Computed values

chalcopyrite cadmium silicon diarsenide | HSEsol, of the electrons alone, at long wavelengths | optical anisotropy Δn 0.017 | optical refractive index 3.268
LaPd₅ (No. 191) | DFT-r2SCAN | V/N 18.4 Å^3/atom; vs measured: volume 17.97 Å³/atom (diffraction)
Sc4Bi3Se (Cmmm) | Meep, on r2SCAN | wire-grid polarizer extinction ratio at 248 nm 27.9 dB | WGP transmittance at 248 nm 45 %
Cs2AgScCl6 (Fm-3m) | DFT-HSE06 | computed direct gap Eg^dir 4.98 eV
Fe₂La₇Li₃O₁₆ (No. 8) | DFT-HSE06 | computed direct gap Eg^dir 3.37 eV | computed fundamental gap including spin–orbit effects 3.31 eV
CCdNb₂ (No. 194) | DFT-r2SCAN | E_f -0.40 eV/atom
Fe3Ni2 (I4/mmm), (105) surface | DFT-r2SCAN | work function φ 4.86 eV
trirutile-type Li2MoF6 (P42/mnm) | r2SCAN+U | V/N 11.1 Å^3/atom; vs measured: volume 11.21 Å³/atom (diffraction)
Al₂As₄Sr₃ (No. 15) | DFT-r2SCAN | D_calc 4.21 g/cm3 | energy relative to competing phases -39 meV per atom | atomization energy per atom 3.84 eV/atom; vs measured: density 4.259 g/cm³ (monoclinic, 200 K, from X-ray cell)
GaCrO3 (R-3) | r2SCAN+U (remark: the crystal is unstable) | energy released on reaction with ice 0.28 eV per molecule
N₄Ti₃Zr (No. 221) | DFT-r2SCAN | shear modulus 183 GPa | Young's modulus (Y) 452 GPa
orthorhombic CrVO4 (Cmcm) | r2SCAN+DMFT at 600 K with no U on the anions, paramagnetic, at long wavelengths | zero-frequency electronic refractive index n(0) within DMFT 2.346
BeCdSe₂ (No. 122) | r2SCAN+rVV10 | V/N 21.9 Å^3/atom
Hf₃N₄Sc (No. 221) | r2SCAN, with independent particles | film k at 365 nm 0.53 | film n at 365 nm 1.40
BaNbS3 (P63/mmc) | DFT-r2SCAN | E_f -1.74 eV/atom
scandium digermanide (No. 63) | r2SCAN, with independent particles | film k at 193 nm 2.47 | film n at 193 nm 1.35 | film thickness required to reach an optical density of 3 at 193 nm 44 nm
CdHgMg₂Te₄ (No. 121) | r2SCAN+rVV10 | D_calc 5.30 g/cm3 | energy relative to competing phases 8 meV per atom | atomization energy per atom 2.62 eV/atom
GeHg₂Se₄ (No. 82) | r2SCAN+rVV10 | shear modulus 18 GPa | Young's modulus (Y) 47 GPa
orthorhombic perovskite lanthanum scandium oxide | DD-r2SCANH with spin-orbit coupling | lowest direct band-to-band transition energy minus band gap in DD-r2SCANH 0.00 eV
GeO₆SrTe (No. 149) | DD-RSH-CAM with spin-orbit coupling | computed Eg^dir − Eg (DD-RSH-CAM) 0.18 eV
AlGaO₃ (No. 148) | DFT-r2SCAN | E_f -2.68 eV/atom
Zn2TiON2 (Cmc21) | r2SCAN, from the elastic constants | polycrystalline longitudinal sound velocity 6.76 km/s | transverse elastic wave velocity vt of the polycrystalline material 3.25 km/s | Debye temperature θD calculated from elastic constants 476 K
S₃SeZn₄ (No. 160) | AMSET without the carriers' screening of phonons (r2SCAN's bands fitted to HSE06's, with spin-orbit coupling) | AMSET-calculated electron mobility μe at 900 K 51 cm²/(V s) | maximum n-type power factor at 900 K (AMSET) 4.6 μW/(cm K²) | thermoelectric power from AMSET for 10¹⁹ electrons/cm³ at 900 K -233 μV/K | peak n-type ZT at 900 K with an assumed lattice thermal conductivity 0.32 | AMSET electron mobility along the second-best axis at 900 K 52 cm²/(V s) | 1/τ_POP (electrons, pure crystal, 900 K) 152.8 per ps
BiRhTe (No. 198), start: HSE06, carriers: holes | G₀W₀@HSE06, with spin-orbit coupling where it matters, averaged at 300 K, over all directions | avg. mh* at the G0W0 level 0.37 mₑ